Simulation summary

When Sc4AsS3 in I4/mmm, no. 139 is calculated with HSE12, the calculated E_gap is 0.00 eV.
We ran RS-DDH on scheelite WCaO4 ([001] axis strained by +2%, remaining dimensions unchanged) and found that its calculated E_gap is 6.77 eV.
We ran r²SCAN on Zn3AuNi2 in P4/mmm, no. 123 and found that its volumetric mass density is 10.89 g/cm³, its mean nearest-neighbour distance is 2.529 Å, its lattice parameter a is 2.749 Å, its unit-cell edge length c is 10.30 Å and its mean first-shell distance at the Zn site is 2.694 Å.
We ran GGA-PBEsol on Bi2MgBa2 in Cmc21, no. 36 and found that its v_t (polycrystal) is 1.603 km s⁻¹ and its elastic-constant Debye temperature T_D is 156.6 K.
When Zn2CuMgSe4 in I-42m, no. 121 is calculated with BEEF-vdW, the mean density of states in a window of roughly ±0.4 eV centred on E_F is 0.612 states/eV per atom.
Experimentally, SiSe2 (phase not stated) has a band gap of 2.4 eV. We ran HISS on SiSe2 in Ibam and found that its calculated E_gap is 2.83 eV.
We ran r²SCAN+D3(BJ) on KBC in P63/mmc, no. 194 and found that its average volume per atom is 11.3 Å³/atom.
We ran AK13 on Be2C3 in Pnnm, no. 58 (uniaxial strain ∥ [010]: +3.6%) and found that its mean electronic dielectric constant ε_∞ is 6.741 and its long-wavelength index of refraction (isotropic average) is 2.596.
We ran PET-OMAD-S (machine-learned potential) on MoCa2O5 in C2, no. 5 (remark: without LO-TO splitting) and found that its highest phonon wavenumber at q = 0 (without LO–TO splitting) is 789 cm^-1.
When BaHSCl in P63mc, no. 186 is calculated with HSE, the calculated E_gap is 4.94 eV.
When Zn2Ag2Sr in I4/mmm, no. 139 is calculated with PET-MAD-S 1.6 (machine-learned potential), the bulk modulus B_0 is 52 GPa.
When Co4NbSc in F-43m, no. 216 is calculated with WC, the mean density of states in a window of roughly ±0.2 eV centred on E_F is 1.298 states/eV per atom.
We ran HISS on GaMnSi in I4/mmm, no. 139 (+2% biaxial strain parallel to (001), zero out-of-plane strain) and found that its mean density of states in a window of roughly ±0.2 eV centred on E_F is 0.165 states/eV per atom, its strain energy per atom is 12.77 meV per atom and its half-trace of the in-plane stress tensor (compression negative) is 7.533 GPa.
We ran GGA-PBEsol on TaV2MoC4 in Pmm2, no. 25 and found that its mean density of states in a window of roughly ±0.2 eV centred on E_F is 0.477 states/eV per atom, its VRH shear modulus G is 217.2 GPa, its E_VRH is 535.3 GPa, its ν (Hill average) is 0.232, its longitudinal sound velocity v_l (polycrystalline) is 8.259 km s⁻¹ and its v_t (polycrystal) is 4.879 km s⁻¹.
We ran r²SCAN on InPd2Mg3 in P4/mmm, no. 123 and found that its lattice parameter a is 3.185 Å, its unit-cell edge length c is 10.58 Å, its volumetric mass density is 6.195 g/cm³ and its mean nearest-neighbour distance is 2.790 Å.
We ran MACE-MPA-0 (machine-learned potential) on Cu3RbO2 in P-3m1, no. 164 and found that its elastic stiffness constant C44 is 3.66 GPa, its ν (Hill average) is 0.362, its longitudinal sound velocity v_l (polycrystalline) is 3.018 km s⁻¹, its v_t (polycrystal) is 1.405 km s⁻¹ and its elastic-constant Debye temperature T_D is 173.0 K.
When SiBr3 (C2/m) at ambient pressure is measured, the volume is 33.76 Å³/atom (173 K, diffraction). We ran rVV10 on SiBr3 in R-3 (at 3 GPa) and found that its average volume per atom is 27.9 Å³/atom.
We ran r²SCAN on SnRbSe2F in P21/m, no. 11 and found that its lattice parameter a is 8.113 Å, its b-axis lattice constant is 3.897 Å, its unit-cell edge length c is 8.808 Å, its volumetric mass density is 4.746 g/cm³, its mean nearest-neighbour distance is 2.450 Å and its β angle of the conventional unit cell is 106.7 degrees.
We ran GGA-PBEsol on Ga2InAgBa in Imm2, no. 44 and found that its bulk modulus B_0 is 54 GPa.
When CdLiTeI in R3m, no. 160 is calculated with PBEsol+D3(BJ), the average volume per atom is 31.7 Å³/atom.
We ran r²SCAN on Ni2MoMgC in P4/mmm, no. 123 and found that its lowest zone-center optical phonon frequency (negative if imaginary) is 113.2 cm^-1.
We ran r²SCAN+D3(BJ)+SOC on CdZnSSe in Pmc21, no. 26 and found that its average volume per atom is 23.6 Å³/atom.
We ran vdW-DF3-opt2 on WHfLi2O6 in R-3, no. 148 and found that its harmonic mean of the directional hole effective masses is 1.817 m_0.
We ran PET-OMat-S+D3(BJ) (machine-learned potential) on Cu2Mg2Ca3As4 in P-3m1, no. 164 and found that its lowest zone-center optical phonon frequency (negative if imaginary) is 65.10 cm^-1.
When PdGeS3 in C2/m, no. 12 is calculated with rVV10, the calculated E_gap is 0.98 eV.
We ran r²SCAN on Li5Na3Te4 in P-43m, no. 215 and found that its harmonic mean of the directional hole effective masses is 0.620 m_0 and its energy of mixing ΔE_mix (reference states: Li2Te and Na2Te, both in space group Fm-3m) is 39.96 meV per atom.
When Bi2CuSr2Li in P-6m2, no. 187 is calculated with GGA-PBEsol, the bulk modulus B_0 is 39 GPa.
When LiYTe2 in R-3m is calculated with HSE (remark: doubtful: it includes the strain energy of another functional's geometry), the heat of formation is -1.53 eV/atom.
We ran HSE on PbMgSSe in P4/mmm, no. 123 (lattice fixed to that of MgCdSSe) and found that its lowest zone-center optical phonon frequency (negative if imaginary) is 75.81 cm^-1.
We ran LDA on AlNaS2 in I-42d, no. 122 and found that its harmonic mean of the directional hole effective masses is 0.689 m_0.
When LaAg2Al2 in I4/mmm (at 1.5 GPa) is calculated with GGA-PBEsol (remark: without LO-TO splitting), the highest phonon wavenumber at q = 0 (without LO–TO splitting) is 356 cm^-1.
We ran MACE-MPA-0 (machine-learned potential) on MoK3O3F3 in R3, no. 146 (remark: without LO-TO splitting) and found that its highest phonon wavenumber at q = 0 (without LO–TO splitting) is 847 cm^-1.